Simulation summary

Within DFT (r2SCAN), rhombohedral Ca₂Y₂HfCO₂N₂ (space group No. 160) is found to have a net moment of 0.0 μB/atom. Within hybrid DFT (HSE06), trigonal Si₁₂AsN₁₅ (space group No. 143) is found to have a net moment of 0.0 μB/atom. trigonal KAu₃S₂ (space group No. 164) was studied in DFT (r2SCAN), where its net moment equals 0.0 μB/atom. monoclinic Cs₂KLaF₆ (space group No. 14) was studied in DFT (r2SCAN), where its net moment equals 0.0 μB/atom. Within r2SCAN+rVV10, rhombohedral RbHf₄N₅ (space group No. 166) is found to have a net moment of 0.0 μB/atom. double perovskite La₂MgTiO₆ was studied in DFT (r2SCAN), where its net moment equals 0.0 μB/atom. orthorhombic CdSnN₂ was studied in hybrid DFT (HSE06), where its net moment equals 0.0 μB/atom. orthorhombic HfTiW₄Au₂ (space group No. 51) was studied in DFT (r2SCAN), where its net moment equals 0.0 μB/atom. monoclinic CsSc₃Te₅ (space group No. 11) was studied in r2SCAN+rVV10, where its net moment equals 0.0 μB/atom. In experiments on Fe2AlB2 (Cmmm), the saturation moment per atom is 0.5 μB (orthorhombic AlFe2B2 type, powder, SQUID magnetometry). Within DFT (r2SCAN), Fe2AlB2 (space group Cmmm) is found to have a net moment of 0.6 μB/atom. Within r2SCAN+U, BaCdO2 (space group P-4m2) is found to have a net moment of 0.0 μB/atom. tetragonal BaMn₂Sb₂ (space group No. 139) was studied in r2SCAN+rVV10, where its net moment equals 0.0 μB/atom.